Simulation summary

r2SCAN meta-GGA gives CuIrS₂ (P2₁/m) a calculated smallest direct gap of 1.298 eV.
HSE06 hybrid DFT gives Cs₂GeCl₅Br (I4mm) a calculated smallest direct gap of 3.237 eV.
HISS gives the (001) surface plane of pyroxene CaZnGe₂O₆ (5.2 Å thick film) a calculated smallest direct gap of 4.994 eV.
GW (G0W0 from r²SCAN) predicts that barium chromate (I4₁/amd) has a calculated smallest direct gap of 5.298 eV. When BaCrO4 (Pnma) is measured, the band gap is 2.6 eV.
optB88-vdW gives a sheet of Sn4PtS8Se2 (Cm) (2 layers) a calculated smallest direct gap of 1.150 eV.
HSE06 hybrid DFT predicts that ordered GeS₀.₅Te₀.₅ (R3m) has a calculated smallest direct gap of 0.553 eV.
DFT-LDA predicts that MgScGa (F-43m) (remark: doubtful: the gap is so narrow that the bands may be crossed or inverted) has a calculated smallest direct gap of 0.162 eV.
HISS+SOC predicts that the (101) surface of HgGa2Po4 (I-42m) (11.0 Å film) has a calculated smallest direct gap of 0.748 eV.
HSE06 hybrid DFT gives the (010) surface plane of LaAuS₂ (C2/m) (11.5 Å thick film) a calculated smallest direct gap of 2.583 eV.
r²SCAN+D3(BJ)-ATM+SOC predicts that AuGaSe₂ (I-42m) has a calculated smallest direct gap of 1.553 eV.
HISS gives the (100) surface plane of LaSeCl (Pnma) (7.5 Å thick film) a calculated smallest direct gap of 3.000 eV.
HSE06 hybrid DFT predicts that the (010) surface plane of HgSbTeI (Cm) (10.6 Å thick film) has a calculated smallest direct gap of 1.412 eV.
HSE06 hybrid DFT gives the (001) surface plane of CaMgS₂ (Cmcm) (8.2 Å thick film) a calculated smallest direct gap of 4.159 eV.
HSE06 hybrid DFT predicts that the (010) surface plane of InAl₄P₂As₃ (Cm) (6.0 Å thick film) has a calculated smallest direct gap of 1.289 eV.
N12-SX predicts that Ba₃IrC₃N₃ (P6₃/m) has a calculated smallest direct gap of 1.768 eV.
DFT-LDA predicts that the (010) surface plane of LiTlZnSe₂ (C2/m) (8.3 Å thick film) has a calculated smallest direct gap of 1.919 eV.
HSE06 hybrid DFT predicts that the (100) surface plane of In₅GaSb₆ (C2) (20.5 Å thick film) has a calculated smallest direct gap of 0.812 eV.
HISS gives the (11-20) surface plane of Cd₂ZnSe₃ (P3m1) (4.2 Å thick film) a calculated smallest direct gap of 3.274 eV. In experiments on bulk Cd2ZnSe3 (alloy, P63mc), the band gap is 1.99 eV (295 K, photoluminescence).
HSE06 hybrid DFT predicts that LiCaGaF₆ (P312) has a calculated smallest direct gap of 9.165 eV.
HSE06 hybrid DFT predicts that the (010) surface plane of In₂AlBSb₄ (Cm) (4.3 Å thick film) has a calculated smallest direct gap of 1.804 eV.
TASK predicts that the (11-20) surface plane of CaAlSiH (P3m1) (10.3 Å thick film) has a calculated smallest direct gap of 1.484 eV.
HSE06 hybrid DFT gives the (100) surface of In4AlPSb4 (Imm2) (4.4 Å film) a calculated smallest direct gap of 1.873 eV.
HSE12s gives the (10-10) surface plane of InSnBr₃ (R-3) (4.5 Å thick film) a calculated smallest direct gap of 3.566 eV.
HSE12 gives the (100) surface of RbCa2Cl5 (Immm) (6.3 Å film) a calculated smallest direct gap of 5.551 eV.